Computed values

crystal, symmetry, case, observed, theory, remark, result
Co2CuF8Sr, "Cmmm, No. 65", -, -, PBEsol, -, G_Hill 22.40 GPa; Young's modulus (Voigt–Reuss–Hill average) 61.57 GPa; highest spin magnetic moment among all atomic sites 2.728 Bohr magnetons; ν (Hill average) 0.374; longitudinal wave speed cL in a polycrystal 5.040 km s⁻¹; aggregate shear-wave velocity VS 2.258 km s⁻¹
(100)-oriented InPt2Pu2 surface, "P4/mbm, No. 127", 11.3 Å thin film, -, PBEsol, not the ground state, surface energy per unit area 1.50 J/m2
D022 niobium trialuminide, -, "Ag substituting for Al (site 1 of 2), 1 of 27 replaced", -, r2SCAN, -, lattice parameter a 3.846 Å; c-axis length 8.596 Å; avg. dopant–NN distance (12 neighbors) 2.842 Å; relative change in volume per atom 0.837 %
In2PSb, "I-42d, No. 122", -, -, r2SCAN+D3(BJ), -, heat of formation -0.27 eV per atom
HfSi6TaZr, "P2, No. 3", "Nb substituting for Ta, 1 of 4 replaced", -, HSE06, -, DOS near EF (about ±0.4 eV) 0.221 states/eV per atom
Au2RhSr8, "C2/m, No. 12", -, -, HSE06, -, DOS near EF (about ±0.4 eV) 0.574 states/eV per atom
triclinic CuWO4, P-1, "Re substituting for Cu, 1 in 4", -, PBEsol, not the ground state, DOS near EF (about ±0.4 eV) 0.404 states/eV per atom; spin polarization P close to the Fermi level 34.58 %; total magnetic moment per cell 2 Bohr magnetons
(100)-oriented Hf2NNiZn surface, "P4/nmm, No. 129", 8.5 Å thin film, -, r2SCAN+SOC, -, E_vac − EF 3.84 eV
Br4HgPb2, "C2/m, No. 12", -, -, SOGGA, -, hole eff. mass (directional harmonic avg.) 0.412 m_0
(10-10)-oriented AlCo3Sc2 surface, "P6_3/mmc, No. 194", 13.0 Å thin film, -, PBEsol, -, E_vac − EF 3.49 eV
(010)-oriented AlCa2Si surface, "Amm2, No. 38", 19.9 Å thin film, -, LDA, -, E_vac − EF 3.26 eV
Fe6Ni4PdPt3, "P1, No. 1", -, -, MACE-MPA-0 (machine-learned potential), -, incompressibility 184 GPa
InMg4Pd3, "P4/mmm, No. 123", "neutral In vacancy, 32-atom supercell, elemental reference states", -, HSE06, doubtful: it includes the strain energy of another functional's geometry, energy of formation 0.40 eV
Ag4BaMg6, "P-6m2, No. 187", -, -, PBEsol, -, heat of formation -0.19 eV per atom
(10-10)-oriented Ag2Al2Ga4Mg3 surface, "P-3m1, No. 164", 7.6 Å thin film, -, r2SCAN+D4, doubtful: it includes the strain energy of another functional's geometry, surface energy per unit area 1.17 J/m2
Au2GaMg, "P6_3/mmc, No. 194", -, "a = 4.402, c = 8.54 Å (297 K, X-ray diffraction)", r2SCAN, -, lattice parameter a 4.384 Å; c-axis length 8.684 Å
(110)-oriented LiPbRhZr surface, "F-43m, No. 216", 6.9 Å thin film, -, PBEsol+DMFT, -, theoretical electronic band gap 0.00 eV
Nb2CuAl3, P63/mmc, "Pd substituting for Cu, 25% Pd", -, OFR2, -, DOS near EF (about ±0.4 eV) 0.370 states/eV per atom
Al5As4Ga3P4, "R3m, No. 160", "neutral As vacancy (next to 4 Al), 48-atom supercell, elemental reference states", -, PBEsol, -, energy of formation 3.67 eV
I5LiNa4, "Immm, No. 71", -, -, PET-MAD-S 1.6 (machine-learned potential), -, lowest zone-centre optic mode frequency (negative when imaginary) -75.51 cm⁻¹
Mo2S6Ti, "Cm, No. 8", "freestanding sheet, 1 monolayer", -, MS-PBEl, doubtful: it includes the strain energy of another functional's geometry, heat of formation -0.88 eV per atom
Li2CaY3S6, C2/m, -, -, PET-OMat-S (machine-learned potential), -, V/N 21.0 Å3/atom
GaInSeTe, "P3m1, No. 156", -, -, r2SCAN+D3(BJ), -, lattice parameter a 4.043 Å; c-axis length 25.40 Å
Ge4MnNi3Sr2, "C222, No. 21", "Fe substituting for Ni (5-fold site), 1 of 9 replaced", -, optPBE-vdW, -, DOS near EF (about ±0.4 eV) 0.683 states/eV per atom; spin polarization P close to the Fermi level -6.35 %; total magnetic moment per cell 10.32 Bohr magnetons; highest spin magnetic moment among all atomic sites 3.060 Bohr magnetons